At the PBEsol level, Ca$_{3}$Fe$_{2}$MgO$_{9}$ in P$\bar{3}$m1 shows a largest spin moment on one atom of 2.212 μB.
At the HSE06 level, CrN$_{7}$Ti$_{5}$Zr in R3m shows a largest spin moment on one atom of 2.411 μB.
At the HSE06 level, Ba$_{6}$Cu$_{5}$O$_{15}$ in R32 shows a largest spin moment on one atom of 0.943 μB.
At the PBEsol+SOC level, gadolinium titanate in C2/m shows a largest spin moment on one atom of 6.734 μB and a largest orbital moment on one atom, in size of 0.015 μB. As measured, Gd2Ti2O7 (Fd-3m) has an ordered moment of 6.7 μB (for Gd, give or take 0.1, the largest, on the ordered three quarters of sites, at 0.03 K, by neutron diffraction, on a powder).
At the HSE06 level, GaIrTe$_{8}$V$_{3}$ in R3m shows a largest spin moment on one atom of 1.181 μB.
At the PBEsol+SOC level, C$_{2}$MnN$_{2}$S$_{2}$ in C2/m (++− spin pattern) shows a largest spin moment on one atom of 4.236 μB, a largest orbital moment on one atom, in size of 0.001 μB and an energy relative to the parallel start of -77.05 meV per Mn atom. Experimentally, C2MnN2S2 (C2/m) has an ordered moment of 4.02 μB (for Mn, at 1.5 K, by neutron diffraction, on a powder).
According to TASK, manganese monotelluride in P4$_{2}$/mnm (remark: not the ground state) has a largest spin moment on one atom of 4.571 μB. As measured, MnTe (hexagonal NiAs type, P63/mmc) has an ordered moment of 4.8 μB (for Mn, neutron diffraction).
According to PBEsol+U+SOC, PuF3 in P63/mmc has a largest spin moment on one atom of 4.702 μB and a largest orbital moment on one atom, in size of 2.597 μB.